{"formula": "Al1 Ni12 V3", "sg": "#187", "xc": "DFT-r2SCAN", "cell volume per atom [Å³/atom]": 10.9}
{"formula": "B53 Na1 Y27", "sg": "#187", "case": "NM calculation", "xc": "DFT-r2SCAN", "cell volume per atom [Å³/atom]": 12.3}
{"formula": "Al2 Mg1 N4 Si1", "sg": "#121", "xc": "DFT-r2SCAN", "cell volume per atom [Å³/atom]": 10.5}
{"formula": "zirconium tritelluride (ZrTe3)", "sg": "#11", "xc": "rev-vdW-DF2", "cell volume per atom [Å³/atom]": 29.1, "lab value": "volume = 28.95 Å³/atom (293 K, diffraction)"}
{"formula": "A15 Nb3Bi", "xc": "DFT-r2SCAN", "cell volume per atom [Å³/atom]": 19.2}
{"formula": "ordered Hg0.25Cd0.75Te", "sg": "#121", "xc": "r2SCAN+rVV10", "cell volume per atom [Å³/atom]": 34.7}
{"formula": "O28 Sb1 Ta7 Zn8", "sg": "#8", "xc": "r2SCANh", "cell volume per atom [Å³/atom]": 13.4}
{"formula": "Ge1 La3 Mo3 Na1 O16", "sg": "#81", "xc": "DFT-HSE06", "cell volume per atom [Å³/atom]": 13.8}
{"formula": "B2 Ca1 Hf1 O6", "sg": "#148", "xc": "DFT-r2SCAN", "cell volume per atom [Å³/atom]": 11.2}
{"formula": "Ag2 Au3", "sg": "#83", "xc": "DFT-r2SCAN", "cell volume per atom [Å³/atom]": 17.4}
{"formula": "Bi2 Ni1 O6", "sg": "#136", "xc": "r2SCANh", "cell volume per atom [Å³/atom]": 12.4}
{"formula": "N24 Si17 V1", "sg": "#6", "xc": "DFT-r2SCAN", "cell volume per atom [Å³/atom]": 10.5}
{"formula": "Hf5TaGe4", "sg": "P4/m", "xc": "DFT-r2SCAN", "cell volume per atom [Å³/atom]": 18.3}
{"formula": "Ca1 F6 Sn1", "sg": "#148", "xc": "DFT-r2SCAN", "cell volume per atom [Å³/atom]": 17.1}
{"formula": "Cu1 P1 Sr1", "sg": "#194", "xc": "r2SCANh", "cell volume per atom [Å³/atom]": 20.7}
{"formula": "Br1 La1 Si1", "sg": "#164", "xc": "r2SCAN+D4", "cell volume per atom [Å³/atom]": 27.9}